compound; space group; system; theory; result; observed
Ca3SnTe4; I4/mmm, tetragonal; -; r2SCAN+rVV10 with independent particles and HSE06's gap; "high-frequency dielectric constant ε∞ in the independent-particle approximation 10.84; spread of the absorption onset energy E_onset between polarisations 1.27 eV; theoretical maximum solar cell efficiency for a film 500 nm thick 33.3 %; optical absorption coefficient α at 589 nm 47.92 per μm"; -
antimony selenobromide (SbSeBr); Pnma, orthorhombic; -; an independent-particle absorption spectrum (r2SCAN, shifted to HSE06's gap); "high-frequency dielectric constant ε∞ in the independent-particle approximation 9.22; spread of the absorption onset energy E_onset between polarisations 0.22 eV; theoretical absorption onset relative to the band gap 0.36 eV"; -
dipotassium oxide (K2O); P4_2/mnm, tetragonal; -; r2SCAN with independent particles and HSE06's gap; "high-frequency dielectric constant ε∞ in the independent-particle approximation 2.89; spread of the absorption onset energy E_onset between polarisations 0.27 eV; theoretical maximum solar cell efficiency for a film 500 nm thick 19.1 %; optical absorption coefficient α at 589 nm 2.51 per μm"; -
gallium antimonate (GaSbO4); I4_1md, tetragonal; -; r2SCAN+rVV10 with independent particles and HSE06's gap; "high-frequency dielectric constant ε∞ in the independent-particle approximation 3.75; Abbe number 35.8; spread of the absorption onset energy E_onset between polarisations 0.88 eV; theoretical maximum solar cell efficiency for a film 500 nm thick 0.8 %; optical absorption coefficient α at 589 nm 0.00 per μm"; -
K2HgSnTe4; I-42m, tetragonal; -; r2SCAN+rVV10 with independent particles and HSE06's gap; "high-frequency dielectric constant ε∞ in the independent-particle approximation 8.32; spread of the absorption onset energy E_onset between polarisations 0.44 eV; theoretical maximum solar cell efficiency for a film 500 nm thick 20.2 %; optical absorption coefficient α at 589 nm 10.69 per μm"; -
CsBrF; I4/mmm; gap: HSE06, wavelength: 589, thickness: 500; r2SCAN with independent particles and HSE06's gap; high-frequency dielectric constant ε∞ in the independent-particle approximation 3.05; -
Zn6Ge3Se5S7; P222_1, orthorhombic; -; r2SCAN with independent particles and HSE06's gap; "high-frequency dielectric constant ε∞ in the independent-particle approximation 6.27; spread of the absorption onset energy E_onset between polarisations 0.06 eV; theoretical maximum solar cell efficiency for a film 500 nm thick 10.1 %; optical absorption coefficient α at 589 nm 0.00 per μm"; -
SrTiCl6; P1; -; r2SCAN+rVV10 with independent particles and HSE06's gap; "high-frequency dielectric constant ε∞ in the independent-particle approximation 3.80; Abbe number 12.0; spread of the absorption onset energy E_onset between polarisations 0.08 eV; theoretical maximum solar cell efficiency for a film 500 nm thick 1.4 %; optical absorption coefficient α at 589 nm 0.00 per μm"; -
KPaO3; Pm-3m; -; an independent-particle absorption spectrum (r2SCAN, shifted to HSE06's gap); "high-frequency dielectric constant ε∞ in the independent-particle approximation 3.65; Abbe number 37.5; spread of the absorption onset energy E_onset between polarisations 0.00 eV; optical absorption coefficient α at 240 nm 0.00 per μm; theoretical absorption onset relative to the band gap 0.80 eV"; -
rutile SnO2; P42/mnm; -; r2SCAN+rVV10 with independent particles and r2SCAN+rVV10's gap; "high-frequency dielectric constant ε∞ in the independent-particle approximation 4.07; spread of the absorption onset energy E_onset between polarisations 0.73 eV"; electronic permittivity 4.05 (average over crystal directions)
NbSe2Br2; C2/m; -; r2SCAN+rVV10 with independent particles and HSE06's gap; "high-frequency dielectric constant ε∞ in the independent-particle approximation 6.90; spread of the absorption onset energy E_onset between polarisations 0.90 eV; theoretical maximum solar cell efficiency for a film 500 nm thick 20.6 %; optical absorption coefficient α at 589 nm 1.97 per μm"; -
CsBrCl4; P-1; -; r2SCAN+rVV10 with independent particles and HSE06's gap; "high-frequency dielectric constant ε∞ in the independent-particle approximation 3.84; Abbe number 12.6; spread of the absorption onset energy E_onset between polarisations 3.91 eV; optical absorption coefficient α at 589 nm 0.00 per μm"; -
sulvanite Cu3VS4; P-43m, cubic; -; an independent-particle absorption spectrum (r2SCAN+rVV10, shifted to HSE06's gap); "high-frequency dielectric constant ε∞ in the independent-particle approximation 7.29; zero-frequency birefringence at the independent-particle level 0.000; n(0) (IPA) 2.70; spread of the absorption onset energy E_onset between polarisations 0.00 eV; theoretical absorption onset relative to the band gap 0.52 eV"; -
zinc telluride (ZnTe); P4_2/mnm, tetragonal; -; r2SCAN+rVV10 with independent particles and r2SCAN+rVV10's gap; "high-frequency dielectric constant ε∞ in the independent-particle approximation 7.67; spread of the absorption onset energy E_onset between polarisations 0.07 eV"; ZnTe (F-43m): electronic permittivity 7.28 (300 K)
RbBrCl4; C2/m, monoclinic; -; r2SCAN+rVV10 with independent particles and HSE06's gap; "high-frequency dielectric constant ε∞ in the independent-particle approximation 3.71; Abbe number 13.3; spread of the absorption onset energy E_onset between polarisations 3.77 eV; optical absorption coefficient α at 589 nm 0.00 per μm"; -
ordered In0.5Ga0.5S; R3m, rhombohedral; -; r2SCAN+rVV10 with independent particles and HSE06's gap; "high-frequency dielectric constant ε∞ in the independent-particle approximation 6.42; spread of the absorption onset energy E_onset between polarisations 1.12 eV; theoretical maximum solar cell efficiency for a film 500 nm thick 20.1 %; optical absorption coefficient α at 589 nm 1.35 per μm"; -
LiNbO2; P63/mmc; -; r2SCAN+rVV10 with independent particles and HSE06's gap; "high-frequency dielectric constant ε∞ in the independent-particle approximation 7.79; spread of the absorption onset energy E_onset between polarisations 0.52 eV; theoretical maximum solar cell efficiency for a film 500 nm thick 14.1 %; optical absorption coefficient α at 589 nm 0.00 per μm"; -
Ca3SbAs; R-3, rhombohedral; -; r2SCAN with independent particles and r2SCAN's gap; "high-frequency dielectric constant ε∞ in the independent-particle approximation 7.57; spread of the absorption onset energy E_onset between polarisations 0.28 eV"; -
BaPdS2; Cmcm; -; r2SCAN+rVV10 with independent particles and HSE06's gap; "high-frequency dielectric constant ε∞ in the independent-particle approximation 6.86; spread of the absorption onset energy E_onset between polarisations 0.24 eV; theoretical maximum solar cell efficiency for a film 500 nm thick 17.7 %; optical absorption coefficient α at 589 nm 2.07 per μm"; -
Na3Hg6Sn4F23; P1; -; r2SCAN with independent particles and HSE06's gap; "high-frequency dielectric constant ε∞ in the independent-particle approximation 3.22; spread of the absorption onset energy E_onset between polarisations 0.01 eV; theoretical maximum solar cell efficiency for a film 500 nm thick 1.7 %; optical absorption coefficient α at 589 nm 0.00 per μm"; -
ordered Ga0.5Al0.5Se; R3m, rhombohedral; -; r2SCAN+rVV10 with independent particles and HSE06's gap; "high-frequency dielectric constant ε∞ in the independent-particle approximation 6.58; spread of the absorption onset energy E_onset between polarisations 0.91 eV; theoretical maximum solar cell efficiency for a film 500 nm thick 9.2 %; optical absorption coefficient α at 589 nm 0.00 per μm"; -
rubidium tetrabromopalladate (Rb2PdBr4); P4/mmm, tetragonal; -; r2SCAN+rVV10 with independent particles and HSE06's gap; "high-frequency dielectric constant ε∞ in the independent-particle approximation 3.22; spread of the absorption onset energy E_onset between polarisations 2.36 eV; theoretical maximum solar cell efficiency for a film 500 nm thick 1.4 %; optical absorption coefficient α at 589 nm 0.00 per μm"; -
NaSnTeI; P4/nmm, tetragonal; -; r2SCAN+rVV10 with independent particles and G0W0's gap; "high-frequency dielectric constant ε∞ in the independent-particle approximation 17.96; spread of the absorption onset energy E_onset between polarisations 0.30 eV; theoretical maximum solar cell efficiency for a film 500 nm thick 26.5 %"; -
TaSe2Br2; C2/m, monoclinic; -; r2SCAN+rVV10 with independent particles and HSE06's gap; "high-frequency dielectric constant ε∞ in the independent-particle approximation 6.67; spread of the absorption onset energy E_onset between polarisations 1.28 eV; theoretical maximum solar cell efficiency for a film 500 nm thick 21.8 %; optical absorption coefficient α at 589 nm 1.06 per μm"; -